{"compound": "CdI2", "space_group": "R-3m", "method": "SCAN", "remark": "doubtful: it includes the strain energy of another functional's geometry", "formation energy [eV/atom]": -0.84, "expt.": "CdI2 (phase not stated): formation enthalpy -48.6 kcal/mol, or -0.703 eV/atom (298 K)"}
{"compound": "TeSe", "space_group": "P1", "system": "P1-type order, 67% pairs of dissimilar atoms", "method": "DFT (PBE)", "atomic volume [Å³ per atom]": 31.3}
{"compound": "Bi2FeAlO6", "space_group": "P4/mmm", "method": "r2SCAN meta-GGA", "remark": "doubtful", "net magnetization [μB per atom]": 0.47}
{"compound": "Cu2HfVO4", "space_group": "P4/mmm", "method": "DFT (PBE)", "density of states within about 0.2 eV of the Fermi energy [states/eV per atom]": 0.334, "spin polarization P close to the Fermi level [%]": 29.06, "maximum local spin moment [μ_B]": 1.834}
{"compound": "GeSi3O8", "space_group": "Immm", "method": "DFT (PBEsol)", "a-axis lattice constant [Å]": 5.463, "cell length b [Å]": 5.991, "lattice constant c [Å]": 6.040, "ρ [g/cm³]": 4.786, "average distance from each atom to its closest neighbor [Å]": 1.778}
{"compound": "TiCrAlC", "space_group": "P-3m1", "method": "WC", "density of states within about 0.2 eV of the Fermi energy [states/eV per atom]": 0.471}
{"compound": "Mg2Cu3O5", "space_group": "I-4m2", "system": "at 12 GPa", "method": "DFT (PBE)", "atomic volume [Å³ per atom]": 10.0}
{"compound": "ZrTi3O8", "space_group": "Cm", "system": "+1.6% biaxial strain parallel to (100)", "method": "GFN1-xTB (tight binding)", "atomic volume [Å³ per atom]": 11.5}
{"compound": "antiperovskite Co3AlC", "system": "cell parameters taken from Co3ZnC", "method": "DFT (PBE)", "average distance from each atom to its closest neighbor [Å]": 2.021, "average nearest-neighbor distance at the 12-coordinate Al site [Å]": 2.640}
{"compound": "Sr3MnNiO6", "space_group": "C2/c", "method": "PBE+U", "formation energy [eV/atom]": -2.43}
{"compound": "tetragonal SrRuO3", "space_group": "I4/mcm", "system": "[110] axis strained uniaxially by +3%", "method": "DFT (PBE)", "net magnetization [μB per atom]": 0.37, "expt.": "unstrained SrRuO3 (orthorhombic distorted perovskite (GdFeO3 type), Pnma): saturation moment per atom 0.28 μB (high-field magnetization)"}
{"compound": "CaCuP", "space_group": "P63/mmc", "method": "DFT-LDA", "atomic volume [Å³ per atom]": 17.3}
{"compound": "Pb2CdI6", "space_group": "P3m1", "method": "GLLB-SC", "theoretical band-gap energy [eV]": 2.95}
{"compound": "Pb2SnTiO6", "space_group": "P4mm", "method": "PW91", "remark": "doubtful: it includes the strain energy of another functional's geometry", "ΔE (vs. P4/mmm phase) [meV/atom]": -29.75}
{"compound": "wurtzite CuI", "space_group": "P63mc", "method": "PBE+D3(BJ)", "atomic volume [Å³ per atom]": 27.0, "expt.": "volume 28.51 Å³/atom (diffraction)"}
{"compound": "InGaSeTe", "space_group": "R3m", "system": "+1.5% biaxial strain parallel to (0001)", "method": "PBE+D4", "atomic volume [Å³ per atom]": 30.0}
{"compound": "NbO2", "space_group": "Pbcn", "method": "DFT (PBE)", "theoretical band-gap energy [eV]": 0.00, "expt.": "NbO2 (I41/a): band gap 0.88 eV"}
{"compound": "LaAgO3", "space_group": "P63cm", "method": "MACE-MPA-0 (machine-learned potential)", "remark": "doubtful", "formation energy [eV/atom]": -1.87}
{"compound": "Ag2Sc2TeSe3", "space_group": "Fmm2", "method": "r2SCAN meta-GGA", "G_VRH [GPa]": 8.15, "Young's modulus (Voigt–Reuss–Hill average) [GPa]": 23.15, "Poisson's ratio (Voigt–Reuss–Hill average)": 0.420, "isotropic aggregate V_P [km/s]": 3.522, "polycrystalline shear wave velocity [km/s]": 1.305}
{"compound": "As2STe2", "system": "two-dimensional (2D) nanosheet", "method": "DFT (PBE)", "remark": "doubtful", "E_vac − E_CBM [eV]": 4.98}
{"compound": "Lu2TaNbO8", "space_group": "Immm", "method": "DFT (PBE)", "formation energy [eV/atom]": -3.10}
{"compound": "α-rhombohedral B", "system": "[1-100] axis strained uniaxially by +1.5%", "method": "AM05", "atomic volume [Å³ per atom]": 7.2, "expt.": "unstrained B (R-3m): volume 7.32 Å³/atom (diffraction)"}
{"compound": "Ta3NbO10", "space_group": "Pm", "system": "-2.4% biaxial strain in the (001) plane", "method": "DFT (PBE)", "theoretical band-gap energy [eV]": 2.07}
{"compound": "TiSiC2", "space_group": "P63mc", "system": "at 12 GPa", "method": "DFT-LDA", "atomic volume [Å³ per atom]": 10.7}